Within PBE+D3(BJ), MgZnO2 (R-3m) is found to have a calculated Eg of 2.62 eV. Measurements on MgZnO2 (alloy, P63mc) find a band gap of 4.5 eV (film).
GaIn2BAs4 (Cm) (at 4 GPa) was studied in DFT (r2SCAN), where its calculated Eg equals 0.00 eV.
Within r2SCAN+rVV10, orthorhombic NiPtFePd (No. 47) is found to have a calculated Eg of 0.00 eV.
tetragonal GaTlSe₂ (No. 140) was studied in DFT-LDA (remark: doubtful: the gap is so narrow that the bands may be crossed or inverted), where its calculated Eg equals 0.04 eV. Measurements on GaTlSe2 (monoclinic, C2/c) find a band gap of 1.95 eV (indirect).
monoclinic Ge₃C (No. 8) was studied in DFT-LDA, where its calculated Eg equals 0.00 eV.
Within DFT (PBEsol), tetragonal ordered W₀.₇₅Mo₀.₂₅O₃ (No. 107) (-2.4% biaxial strain in the (001) plane) is found to have a calculated Eg of 0.32 eV.
Within revPBE, tetragonal TaPb₂YO₆ (No. 123) (at 12 GPa) is found to have a calculated Eg of 1.50 eV.
trigonal Al₂InAs₃ (No. 156) was studied in GW (G0W0@PBE), where its calculated Eg equals 1.34 eV.
Within HSE06@PBE, orthorhombic SiO₂ (No. 46) (+1.5% uniaxial strain along [100]) is found to have a calculated Eg of 7.45 eV. When unstrained SiO2 (phase not stated) is measured, the band gap is 9.0 eV (indirect).
cubic ordered Sn₀.₅Ge₀.₅O₂ (No. 216) was studied in GW (G0W0@PBE), where its calculated Eg equals 4.39 eV.
Within DFT (PBE), cubic NbHf₃O₈ (No. 221) (at 3 GPa) is found to have a calculated Eg of 0.00 eV.
defect chalcopyrite Al₂CdTe₄ was studied in PBE0, where its calculated Eg equals 3.04 eV.
Within HSEsol, 15R-ZnS (No. 160) is found to have a calculated Eg of 3.26 eV. Experiment gives ZnS (β, F-43m) a band gap of 3.6 eV (0 K).
HfZrGe2O8 (P2) (+1% biaxial strain in the (100) plane) was studied in DFT (r2SCAN), where its calculated Eg equals 4.16 eV.
α-Cr₂O₃ was studied in DFT (PBE) (remark: not the ground state), where its calculated Eg equals 0.75 eV. In the lab, it shows a band gap of 3.35 eV.
orthorhombic ordered W₀.₂₅Mo₀.₇₅S₂ (No. 25) was studied in PBE0@PBE, where its calculated Eg equals 1.92 eV.
wurtzite ZnTe (P63mc) (-1% uniaxial strain along [0001]) was studied in DFT (PBE), where its calculated Eg equals 1.43 eV. Experimentally, ZnTe (P63mc) has a band gap of 2.3 eV (nanostructure, micro-photoluminescence of single nanowires at room temperature).
Within PBE0, orthorhombic ordered In₀.₅Al₀.₅As₀.₂₅P₀.₂₅Sb₀.₅ (No. 25) (-4.5% uniaxial strain along [100], other dimensions held) (remark: doubtful: the run may have ended in a false, metastable or unconverged electronic or spin state) is found to have a calculated Eg of 0.33 eV.
trigonal SrGeMoO₆ (No. 149) was studied in revPBE, where its calculated Eg equals 1.95 eV.
Within DFT-LDA, trigonal Pb₃SiC₂ (No. 156) is found to have a calculated Eg of 0.00 eV.
Within GW (G0W0@PBE), cubic PbF₂ (+2.4% biaxial strain in the (001) plane) is found to have a calculated Eg of 6.07 eV. In experiments on unstrained PbF2 (cubic, Fm-3m), the band gap is 5.0 eV.
Within DFT (PBE), monoclinic GaInS₃ (No. 12) (+1% biaxial strain in the (100) plane) is found to have a calculated Eg of 0.54 eV. Experiment gives unstrained GaInS3 (P61) a band gap of 2.73 eV (imaging spectroscopic ellipsometry).
hexagonal BiAs (No. 186) was studied in r2SCAN+D3(BJ) (remark: doubtful: so small a gap may close between the k-points), where its calculated Eg equals 0.03 eV.
sulphotsumoite (Bi₃Te₂S) (-2.4% biaxial strain in the (0001) plane) was studied in hybrid DFT (HSE06) (remark: doubtful: the gap is so narrow that the bands may be crossed or inverted), where its calculated Eg equals 0.12 eV.
Within LAK, GaAlN2 (P3m1) (-2.25% uniaxial strain along [11-20]) is found to have a calculated Eg of 3.90 eV.
Within HSE06@PBE, lithium niobate-type ZnGeO₃ is found to have a calculated Eg of 3.05 eV.
Within DFT (PBEsol), trigonal AgLaOS (No. 156) (at 1 GPa) (remark: doubtful: the gap is so narrow that the bands may be crossed or inverted) is found to have a calculated Eg of 0.06 eV.
Within AM05, orthorhombic In₃PAsSb (No. 44) (+1.5% biaxial strain in the (001) plane) is found to have a calculated Eg of 0.00 eV.
Os₂RbO₆ beta-pyrochlore was studied in DFT (PBE), where its calculated Eg equals 0.00 eV. As measured, it has a band gap of 0 eV (a metal, no gap).
Within HSEsol, Ba2SiO4 (Pnma) (at 6 GPa) is found to have a calculated Eg of 6.55 eV.
orthorhombic SnBa₂ (No. 62) (+3% uniaxial strain along [001]) was studied in DFT (PBE) (remark: doubtful: the gap is so narrow that the bands may be crossed or inverted), where its calculated Eg equals 0.02 eV.
monoclinic Al₂Sc₅Sb₇ (No. 12) was studied in DFT (PBEsol), where its calculated Eg equals 0.00 eV.